Simulation summary

Within HSE12, GdSbO<sub>4</sub> (I4<sub>1</sub>/a) (remark: doubtful) is found to have a harmonic average of the effective mass of holes over crystal directions of 1.275 m_0.
Fe3CoMn2 (C2/m) was studied in DFT-PBEsol (remark: doubtful), where its a-axis length equals 7.795 angstrom, its lattice constant b equals 3.434 angstrom, its lattice parameter c equals 4.908 angstrom, its theoretical density equals 8.995 g cm⁻³, its average nearest-neighbor distance ⟨d<sub>NN</sub>⟩ equals 2.419 angstrom and its cell angle beta (conventional cell) equals 109.1 °.
Cu9AuSn2 (P4/mmm) was studied in DFT-r2SCAN (remark: without LO-TO splitting), where its highest-frequency Γ mode without LO–TO splitting equals 208 cm⁻¹.
Within DFT-PBEsol, SrHOCl (P63mc) is found to have a formation energy per atom of -2.2 eV per atom.
As measured, Ru (P63/mmc) has a volume of 13.57 Å³/atom (diffraction). Within GFN1-xTB (tight binding), Ru (ruthenium metal) (Fm-3m) is found to have a volume of 14 Å3/atom.
Within DFT-r2SCAN, TaP (tantalum monophosphide) (Cmcm) (-1% (001) biaxial strain) is found to have a longest P–X distance (X = first-shell neighbor) of 2.771 angstrom and an ε<sub>zz</sub> (z normal to the (001) plane) of 0.243 %.
Within DFT (LDA), LaBi (lanthanum monobismuthide) (P4/mmm) (at 4.5 GPa) (remark: doubtful) is found to have an average Fermi velocity of 3.671 10⁵ m/s.
ScMnCl<sub>5</sub> (C2/c) (up-up-down-down magnetic structure) was studied in PBEsol+U, where its maximum spin magnetic moment on a single atom equals 4.405 μB and its E − E(FM start) equals -1.040 meV per Mn atom.
CoPd (Pmma) (-3% (001) biaxial strain) was studied in DFT-PBEsol, where its volume equals 12 Å3/atom.
Within DFT-r2SCAN, Y4CdAuZn2 (Pmm2) (+2.25% biaxial strain in the (100) plane, other dimensions held) is found to have an average nearest-neighbor distance ⟨d<sub>NN</sub>⟩ of 3.124 angstrom, a shortest Au–neighbor distance in the first coordination shell of 3.128 angstrom and a longest Au–X distance (X = first-shell neighbor) of 3.177 angstrom.
Zr6TiV3Ag2 (Cmmm) was studied in SevenNet-l3i5 (machine-learned potential), where its total energy with respect to the I4mm-ordered phase equals -0.418 meV atom⁻¹.
Within SCAN+rVV10, NiCu (Pm-3m) is found to have a volume of 11 Å3/atom.
Within DFT-PBEsol, NiGe (nickel monogermanide) (P2<sub>1</sub>3) (ε = +2% along [111], all other strain components zero) is found to have an energy relative to the unstrained structure of 3.175 meV atom⁻¹ and a uniaxial stress (tension positive) of 3.991 GPa.
Within DFT-r2SCAN, Ti<sub>4</sub>VIn<sub>3</sub> (I4/mmm) (ε = +3% along [100], all other strain components zero) is found to have an electronic density of states near the Fermi level (within about 0.2 eV) of 0.591 states/eV per atom, an energy relative to the unstrained structure of 9.830 meV atom⁻¹ and a uniaxial stress (tension positive) of 5.670 GPa.
La<sub>6</sub>LuGaO (F-43m) was studied in rMS-RPBEl, where its formation energy per atom equals -0.6 eV per atom.
BaNiCu2 (R3m) was studied in DFT-HSE06 (remark: doubtful: it includes the strain energy of another functional's geometry), where its formation energy per atom equals 0.0 eV per atom.
Pd<sub>4</sub>NiAgIn<sub>6</sub> (I4/mmm) was studied in AM05 (remark: doubtful: it includes the strain energy of another functional's geometry), where its formation energy per atom equals -0.4 eV per atom.
Ba<sub>4</sub>CuAgIn<sub>2</sub>O<sub>8</sub> (I4/mmm) was studied in DFT-PBEsol, where its formation energy per atom equals -1.7 eV per atom.
Cd<sub>4</sub>S<sub>2</sub>SeTe (P3m1) (uniaxial strain ε = -2% along [0001]) was studied in PBE0, where its computed minimum direct band gap equals 1.455 eV.
SrMoW<sub>5</sub>S<sub>8</sub> (P1) (at 10 GPa) was studied in DFT (LDA), where its electronic density of states near the Fermi level (within about 0.4 eV) equals 0.467 states/eV per atom.
Within AM05, ZnIn<sub>2</sub>SnO<sub>6</sub> (R3) (remark: doubtful: it includes the strain energy of another functional's geometry) is found to have a formation energy per atom of -1.6 eV per atom.
Within DFT-r2SCAN, RbKNaSb (P6<sub>3</sub>mc) is found to have a formation energy per atom of -0.6 eV per atom.
delafossite copper indium oxide (R-3m) ([1-100], [11-20] shear strain component = +1.5%) was studied in DFT-HSE06 (remark: doubtful), where its harmonic average of the effective mass of holes over crystal directions equals 2.323 m_0.
Within DFT-r2SCAN, Mg<sub>4</sub>HgSe<sub>5</sub> (I4/mmm) is found to have a theoretical density of 5.399 g cm⁻³, an average nearest-neighbor distance ⟨d<sub>NN</sub>⟩ of 2.727 angstrom, an a-axis length of 3.891 angstrom, a lattice parameter c of 28.14 angstrom and an average nearest-neighbor distance at the 6-coordinate Mg site of 2.760 angstrom.